{"formula": "zircon scandium vanadate", "xc": "WC", "theoretical band gap [eV]": 2.65, "measured": "optical gap 3.49 eV (77 K, lowest band of the luminescence excitation spectrum)"}
{"formula": "V6SnPb", "sg": "#200", "xc": "HSE06", "theoretical band gap [eV]": 0.00}
{"formula": "seleninyl fluoride", "sg": "#11", "xc": "GLLB-SC", "theoretical band gap [eV]": 6.98}
{"formula": "Mo6NiGa", "sg": "#200", "xc": "PBEsol+SOC", "theoretical band gap [eV]": 0.00}
{"formula": "RuAl2", "sg": "#63", "xc": "r²SCAN", "theoretical band gap [eV]": 0.00, "measured": "RuAl2 (Fddd): band gap 0.3 eV (polycrystal, 95% dense, Arrhenius fit of resistivity above 500 K)"}
{"formula": "ordered Al0.5In0.5B4P3Sb2", "sg": "#6", "case": "+2% axial strain in the [010] direction", "xc": "M06-SX", "theoretical band gap [eV]": 0.83}
{"formula": "bismuth-IV", "xc": "HSEsol+SOC", "theoretical band gap [eV]": 0.00, "measured": "Bi (phase not stated): band gap 0.8 eV (monolayer, planar honeycomb bonded to SiC(0001), topologically nontrivial gap)"}
{"formula": "YHCl2", "sg": "#194", "case": "-0.5% axial strain in the [1-100] direction", "xc": "r2SCAN+D3(BJ)", "theoretical band gap [eV]": 4.69}
{"formula": "MgZrO3", "sg": "P4mm", "xc": "PBEsol", "theoretical band gap [eV]": 2.24}
{"formula": "TiW2S8", "sg": "#164", "case": "at the lattice parameters of HfW2S8", "xc": "HSE06+D3(BJ)", "theoretical band gap [eV]": 0.84}
{"formula": "Rb6OSe2", "sg": "#164", "xc": "r2SCAN0", "theoretical band gap [eV]": 3.49}
{"formula": "carbon dioxide", "sg": "#136", "case": "under 2 GPa", "xc": "PBEsol+D3", "theoretical band gap [eV]": 6.48}
{"formula": "ordered PbS0.75Se0.25", "sg": "#38", "xc": "HSE06", "theoretical band gap [eV]": 1.59}
{"formula": "T-phase bismuth ferrite", "case": "+1.5% axial strain in the [100] direction", "xc": "PBEsol+DMFT", "theoretical band gap [eV]": 1.89}
{"formula": "CuSbAs2", "sg": "I-42d", "case": "+3% biaxial strain in the (001) plane, other dimensions held", "xc": "r²SCAN", "theoretical band gap [eV]": 0.00}
{"formula": "TiAg2Al4", "sg": "#166", "xc": "rSCAN", "theoretical band gap [eV]": 0.00}